LDA predicts that ordered Hf0.2Ti0.8Se2 (space group P-3m1) has a calculated bandgap of 0.00 eV.
When In2 S4 Zn1 (phase not stated) is measured, the band gap is 2.99 eV (single crystal, 91 K). HSE06@PBE predicts that In2 S4 Zn1 (space group I-4) has a calculated bandgap of 2.56 eV.
WC gives Al1 As1 In1 P1 (space group Pmm2) (at 1.5 gigapascals) a calculated bandgap of 1.10 eV.
LDA gives Ba1 Bi2 (space group Cmcm) a calculated bandgap of 0.00 eV.
LDA gives NaGaS2 (space group P-6m2) a calculated bandgap of 0.00 eV.
PBEsol gives SnGeSi2O8 (space group Pmmm) (+1.5% uniaxial strain along [010]) a calculated bandgap of 2.19 eV.
PBEsol gives Ga3PAs2 (space group P3m1) (-2% uniaxial strain along [1-100]) a calculated bandgap of 0.65 eV.
When In0.75Ga0.25P (P63mc) is measured, the band gap is 1.6 eV (nanostructure, 10 K, photoluminescence assigned to band-to-band emission). PBE0@PBE predicts that ordered In0.75Ga0.25P (space group P-43m) (-3.6% strain along the [110] axis, no transverse cell relaxation) has a calculated bandgap of 2.34 eV.
GLLB-SC gives As1 Be1 Li1 (space group P4/nmm) (uniaxially strained by -2% along [100]) a calculated bandgap of 1.75 eV.
PBE gives CdZnS2 (space group R3m) (-1% biaxial strain in the (0001) plane) a calculated bandgap of 1.26 eV.
In the lab, S2 W1 (P63/mmc) shows a band gap of 1.4 eV (bulk, indirect). B3PW91 predicts that S2 W1 (space group P63/mmc) has a calculated bandgap of 1.86 eV.
PBE0@PBE gives Pb3TeO6 (space group Cmcm) (on the lattice of Pb3SeO6) a calculated bandgap of 2.20 eV.
r2SCAN predicts that ordered Ga0.25Al0.75P (space group Cm) has a calculated bandgap of 1.91 eV.
In experiments on In0.5Ga0.5N (alloy, wurtzite, P63mc), the band gap is 1.75 eV (film, 295 K, optical absorption). HSEsol gives InGaN2 (space group P3m1) a calculated bandgap of 1.23 eV.
HSE06 predicts that ordered Zr0.5Ti0.5S2 (space group P-3m1) ([0001], [1-100] shear strain component = +3.6%) (remark: doubtful: the step to a band edge, which was taken from another method's bands, may not hold here) has a calculated bandgap of 0.75 eV.
B3LYP+D3(BJ)-ATM predicts that ordered AlP0.5As0.5 (space group R3m) has a calculated bandgap of 2.62 eV.